First-principles data

1. In$_{6}$Zn$_{3}$Hf$_{2}$La (No. 12): SOGGA mean atomic volume 20.5 A^3/atom
2. zinc-blende LuN: DFT (PBEsol) mean atomic volume 16.3 A^3/atom [observed: LuN (Fm-3m): volume 13.53 Å³/atom (diffraction)]
3. Au3In2GaO6 (C2/m): SevenNet-l3i5 (machine-learned potential) mean atomic volume 14.4 A^3/atom
4. Ta5Ru (C2/m): BEEF-vdW mean atomic volume 17.5 A^3/atom
5. ordered Sn$_{0.3}$Ge$_{0.1}$Si$_{0.6}$ (No. 160): GFN1-xTB (tight binding) mean atomic volume 24.8 A^3/atom
6. MgHf2Au3 (P4/mmm), at 10 GPa: PET-OMat-S (machine-learned potential) mean atomic volume 17.6 A^3/atom
7. Ga$_{6}$N$_{2}$P$_{3}$As (No. 156): DFT (PBEsol) mean atomic volume 17.5 A^3/atom
8. InTlRb$_{2}$O$_{4}$ (No. 10): MACE-MPA-0 (machine-learned potential) mean atomic volume 16.8 A^3/atom
9. TiMg$_{2}$Se$_{4}$ (No. 227), P = 1.5 GPa: HSE12 mean atomic volume 22.6 A^3/atom
10. Lu$_{2}$AsTe (No. 166): DFT (PBEsol) mean atomic volume 24.2 A^3/atom
11. Ba4PbO5 (I4), +2% biaxial strain in the (001) plane: DFT (PBEsol) mean atomic volume 20.6 A^3/atom
12. TaVSn2 (I4mm): r2SCAN meta-GGA mean atomic volume 20.8 A^3/atom
13. SrHfNbVO8 (Cm): r2SCAN meta-GGA mean atomic volume 16.0 A^3/atom
14. SnNb$_{2}$Ti (No. 131): DFT (PBEsol) mean atomic volume 17.9 A^3/atom
15. Pt$_{2}$Rb$_{4}$S$_{2}$TeSe (No. 8): revPBE0+SOC mean atomic volume 30.7 A^3/atom
16. Ga$_{2}$InP$_{2}$As (No. 119), P = 1.5 GPa: vdW-DF3-opt2 mean atomic volume 22.6 A^3/atom